First-principles data

crystal, space group, system, measured, functional, result
uranium diantimonide (USb2), "Pa-3, no. 205", -, "USb2 (P4/nmm): band gap 0 eV (a metal, no gap)", HSE06, calculated bandgap 0.00 eV
RbTlSc2S4, "P-6m2, no. 187", -, -, SevenNet-0 (machine-learned potential), VRH shear modulus G 22.06 GPa; VRH Young's modulus 57.13 GPa; C11 77.00 GPa; C12 28.71 GPa; C13 29.67 GPa; C33 88.78 GPa
cubic monocalcium silicate perovskite, -, -, density 4.25 g/cm³ (perovskite), r²SCAN, length of lattice vector a 3.571 Å; mass per unit volume 4.236 g/cm^3; mean NN distance 1.933 Å
TaSbRh6, "P4/mmm, no. 123", "ε_[110] = -1.2%, uniaxial", -, r²SCAN, length of lattice vector a 3.873 Å; unit-cell parameter c 7.846 Å; mass per unit volume 12.99 g/cm^3; mean NN distance 2.711 Å; minimum distance from Rh to its nearest neighbors 2.708 Å; distance from rhodium to the furthest atom in its first coordination sphere 2.805 Å
PdAl2, "Fm-3m, no. 225", P = 16 GPa, -, HISS+SOC, average volume per atom 15.4 Å³ per atom
Ta5Cr4Co, "P4/mmm, no. 123", -, -, PET-OMat-S (machine-learned potential), VRH shear modulus G 68.63 GPa; VRH Young's modulus 185.8 GPa; C11 340.6 GPa; C12 151.2 GPa; C13 142.8 GPa; C33 348.8 GPa
Ga3B2As4Sb, "Cm, no. 8", -, -, PET-MAD-S 1.6 (machine-learned potential), average volume per atom 19.7 Å³ per atom
BaSr2CaMg4Co4Ga8, I4/mmm, -, -, MACE-MPA-0 (machine-learned potential), E_f -0.27 eV atom⁻¹